Calculated properties

| formula | symmetry | system | functional | result | experiment |
|---|---|---|---|---|---|
| Nb1 Pt8 Ti1 | R-3m | - | r2SCAN | calculated energy band gap 0.00 eV | - |
| ThCu2Si2 | I4/mmm | (116) surface | r2SCAN+rVV10 | surface formation energy 1.77 J/m² | - |
| CdIn2S4 | I-4 | - | HSE06+D3 | heat of formation -0.71 eV atom⁻¹ | - |
| Ag2 F6 Zr1 | Pmn2_1 | - | r2SCAN | magnetization M 0.00 μB per atom | - |
| In2 Se4 Te1 | I4/m | - | r2SCAN+rVV10 | volumetric mass density 5.61 g/cm³; E_compound − E_competing phases -2 meV per atom; cohesive energy Ec 3.15 eV atom⁻¹ | - |
| PbSbF9 | C2/c | (010) surface | r2SCAN+rVV10 | IE (semilocal DFT) 10.97 eV; depth of the conduction band minimum below the vacuum level in semilocal DFT 9.89 eV | - |
| Ni1 Pt1 Sn2 | P-3m1 | - | r2SCAN | volumetric mass density 10.95 g/cm³; E_compound − E_competing phases -24 meV per atom; cohesive energy Ec 4.65 eV atom⁻¹; Fermi-level density of states 0.41 per eV per atom | - |
| Li2GeO3 | C2/m | - | r2SCAN | average volume per atom 8.4 Å^3/atom | Li2GeO3 (Cmc21): volume 10.66 Å³/atom (diffraction) |
| Al4 Co1 Dy1 Si2 | P4/mmm | - | r2SCAN | average volume per atom 16.6 Å^3/atom | - |
| Ce2 Li1 N3 | Immm | - | r2SCAN+rVV10 | average volume per atom 14.9 Å^3/atom | - |
| lead aluminate | Ama2 | - | r2SCAN, averaged at 300 K | direction-averaged hole mass 2.78 m_e | - |
| Si: the Si(001) surface with 1 As, 1 Si and 2 H added, structure c3c0b3 | - | - | PBEsol | ΔE vs. initial structure -0.45 eV | - |
| titanium dioxide | Pmmn | - | rev-vdW-DF2 | sliding barrier ΔE_slide 10.01 meV Å⁻²; interlayer sliding barrier (at the harder gap if there are two) 10.01 meV Å⁻² | - |
| Zr2N2Se | P63/mmc | (10-12) surface | r2SCAN+rVV10 | surface formation energy 1.76 J/m² | - |
| NbPSe | Immm | - | r2SCAN | average volume per atom 17.6 Å^3/atom | volume 17.15 Å³/atom (diffraction) |
| silver sulfide bromide | R3 | - | r2SCAN | calculated energy band gap 0.96 eV | Ag3SBr (cubic anti-perovskite, Pm-3m): band gap 0.97 eV (film, photothermal deflection spectroscopy) |
| Cd2 I1 P1 | I-42d | - | r2SCAN+rVV10 | average volume per atom 31.6 Å^3/atom | - |
| (3 2 1)-oriented Mo1 Sb2 Si1 Ti4 surface | I4/mcm | - | r2SCAN | vacuum work function 4.14 eV | - |
| (1 0 0)-oriented F6 In1 Y1 surface | Pmn2_1 | - | band alignment (HSE06, as a correction to r2SCAN+rVV10) | HSE06 min(CBO, VBO) vs. GaAs -0.07 eV; HSE06 conduction band offset relative to GaAs for the most stable surface -0.07 eV; HSE06 valence band offset (hole barrier) from GaAs at the most stable surface 5.76 eV | - |
| thallium cadmium chloride | Pnma | Cd-site Na (NaCd) | the study of a defect (r2SCAN+rVV10, against HSE06's band edges, with one trapped carrier's self-interaction removed) | defect formation energy at mid-gap under the most favorable growth conditions -0.48 eV | - |
| Cd1 Ga2 Hf1 N4 | P3m1 | - | HSE06 | heat of formation -0.67 eV atom⁻¹ | - |
| ditungsten boride | I4/mcm | - | r2SCAN | heat of formation -0.27 eV atom⁻¹ | formation enthalpy -65.3 kJ/mol, or -0.226 eV/atom (tetragonal C16 CuAl2-type, 298 K) |
| (11-20)-oriented Ga1 Ge1 Mg1 Ni2 surface | P3m1 | spin-paired calculation | r2SCAN | vacuum work function 4.26 eV | - |
| (1 1 2)-oriented dinickel silicide surface | Pnma | spin-paired calculation | r2SCAN | vacuum work function 4.84 eV | Ni2Si (Pnma): work function 4.94 eV |